Crystal; Space group; experimental value; Functional; ΔEf [eV/atom]
tetragonal Sr2Ti2O5Cl2; I4/mmm; -; r²SCAN+rVV10; -3.2
rhombohedral LaOF; -; formation enthalpy = -1211 kJ/mol (powder, 298 K, oxide melt drop solution calorimetry); DFT (r2SCAN); -4.2
tetragonal VNi8; I4/mmm; -; DFT (r2SCAN); -0.1
orthorhombic NbMoNi6; Pmm2; -; DFT (r2SCAN); -0.2
triclinic RuTe7Se32; P1; -; r²SCAN+rVV10; 0.1
orthorhombic BaZr2O5; Pnma; -; hybrid DFT (HSE06); -3.4
Mg3Hg12TiS16; I-43m; -; r²SCAN+rVV10; -0.5
orthorhombic BaBiO(BO3); Pna2_1; -; DFT (r2SCAN); -2.3
tetragonal CaPd4Sb2; P4_2/mnm; -; DFT (r2SCAN); -0.7
orthorhombic AuAl; Pnma; AuAl (phase not stated): formation enthalpy = -18.5 kcal/mol, or -0.401 eV/atom (298 K); DFT (r2SCAN); -0.4
tetragonal Hg4Te3S; I-42m; -; DFT (r2SCAN); -0.2
NaB6; Pm-3m; -; DFT (r2SCAN); -0.1
triclinic KCu4(PO4)3; P-1; -; DFT (r2SCAN); -1.8
monoclinic Sn3S4; C2/m; -; r²SCAN+rVV10; -0.4
cubic CaSn3Te4; Pm-3m; -; optB86b-vdW; -0.6
tetragonal Ra2AuScO4; P4/mmm; -; DFT (r2SCAN); -2.7